Computed values

1. Mo3S4Se2 in P3m1: r2SCAN+rVV10 lowest optical phonon at the zone centre (negative if imaginary) 21.46 cm⁻¹
2. TiAg2In in #99: DFT-PBEsol elastic Debye temperature 263.2 K
3. K2NiF4-type Ca2SiO4: r2SCAN+D3(BJ) volume 10.4 Å³ per atom [measured: Ca2SiO4 (P21/c): volume 12.32 Å³/atom (diffraction)]
4. ZnIn2O4 in #160: HSE06+D3(BJ) theoretical band gap 2.19 eV
5. Lu6P3TeSe2 in #12: DFT-PBEsol (remark: without LO-TO splitting) highest zone-center phonon frequency 346 cm⁻¹
6. h-BN, +1.2% uniaxial strain along [1-100]: r2SCAN+rVV10 volume 8.8 Å³ per atom [measured: unstrained BN (P63/mmc): volume 9.04 Å³/atom (diffraction)]
7. CaSiTeO6 in #149: optPBE-vdW (remark: doubtful) hole mass (harmonic mean over directions) 3.861 m_e
8. BaRhCu2 in R-3m: MACE-MPA-0 (machine-learned potential) shear modulus (Hill average) 20.36 GPa, Young's modulus (Hill average) 54.65 GPa, elastic constant C11 135.1 GPa, elastic constant C12 67.13 GPa, elastic constant C13 17.38 GPa, elastic constant C33 81.41 GPa
9. Cs3AgTe in #176, -1% uniaxial strain along [0001]: DFT-r2SCAN volume 48.9 Å³ per atom
10. Li2TiF6 in #162: HSE06+BSE binding energy of the lowest direct exciton 3.311 eV, energy of the lowest bright exciton 4.482 eV, refractive index at 589 nm with excitons 1.669
11. Sc2PtAg in #123: MS2 mean Fermi velocity 5.721 10⁵ m/s
12. Ca2AgSn in #225: DFT-HSE06 volume 27.0 Å³ per atom
13. Nb2Co3Rh3 in Fmmm: PET-OMat-S (machine-learned potential) volume 13.6 Å³ per atom
14. MgZnGe2O6 in #146: PET-OMAD-S (machine-learned potential) volume 9.9 Å³ per atom
15. In4GaP4As in #119, at 0.5 GPa: DFT-r2SCAN (remark: without LO-TO splitting) highest zone-center phonon frequency 343 cm⁻¹
16. NaLi3HfS4 in #215: vdW-DF3-opt1 bulk modulus 24 GPa
17. ScPdSi in P63/mmc: DFT (LDA) (remark: doubtful) density of states within about 0.2 eV of the Fermi level 0.581 states/eV per atom
18. W7Ge in #200, on the lattice of V7Ge: DFT (LDA) density of states within about 0.2 eV of the Fermi level 0.545 states/eV per atom
19. Sr2SCl2 in #164: rVV10 (remark: doubtful: it relaxed to a cell whose proportions differ from the given one's by over 8%) elastic constant C13 30.27 GPa, elastic constant C33 25.90 GPa, elastic constant C44 26.04 GPa, Poisson's ratio (Hill average) 0.308
20. Ca2PdAgP2 in P-6m2: MACE-MPA-0 (machine-learned potential) lowest optical phonon at the zone centre (negative if imaginary) 52.92 cm⁻¹
21. SrB2C2 in #140: DFT-PBEsol (remark: doubtful: the gap is so narrow that the bands may be inverted) mean electron effective mass 0.78 electron masses
22. Sr2Ag in Pnnm: DFT-r2SCAN lattice constant a 7.410 Å, lattice constant b 7.787 Å, lattice constant c 4.537 Å, density 3.591 g/cm³, mean distance to the nearest neighbour 3.186 Å, shortest distance from Ag to its first shell of neighbours 3.186 Å
23. Zr4GeSi in #97: DFT (LDA) volume 18.7 Å³ per atom
24. Pb3Zn3Te5Se in #8: rVV10 bulk modulus 24 GPa